DFT results

We ran SevenNet-l3i5 (machine-learned potential) on Zn2ScAl3O8 (Cm) and found that its volume is 10.6 Å³ per atom.
We ran GGA-PBEsol on Cu2As (P4/nmm) and found that its volume is 13.7 Å³ per atom. Measurements on it find a volume of 14.21 Å³/atom (diffraction).
We ran WC on ZrSiO4 (P-3m1) and found that its volume is 22.8 Å³ per atom. In experiments on ZrSiO4 (I41/amd), the volume is 10.91 Å³/atom (diffraction).
When L12 NbIr3 is calculated with GGA-PBE, the volume is 15.0 Å³ per atom. When NbIr3 (Pm-3m) is measured, the volume is 14.75 Å³/atom (diffraction).
When cubic zirconium(IV) oxide is calculated with GGA-PBEsol, the volume is 10.8 Å³ per atom. As measured, ZrO2 (Fm-3m) has a volume of 10.99 Å³/atom (diffraction).
We ran r²SCAN on fcc vanadium dihydride and found that its volume is 6.1 Å³ per atom. Measurements on it find a volume of 6.49 Å³/atom (diffraction).
When Y2O3 (yttrium sesquioxide) (R-3c) is calculated with WC, the volume is 14.4 Å³ per atom. In the lab, Y2O3 (Ia-3) shows a volume of 14.87 Å³/atom (diffraction).
When hexagonal diamond elemental silicon (uniaxially strained by +1% along [1-100]) is calculated with GGA-PBEsol, the volume is 20.2 Å³ per atom. Experiment gives unstrained Si (Fd-3m) a volume of 20.02 Å³/atom (298 K, diffraction).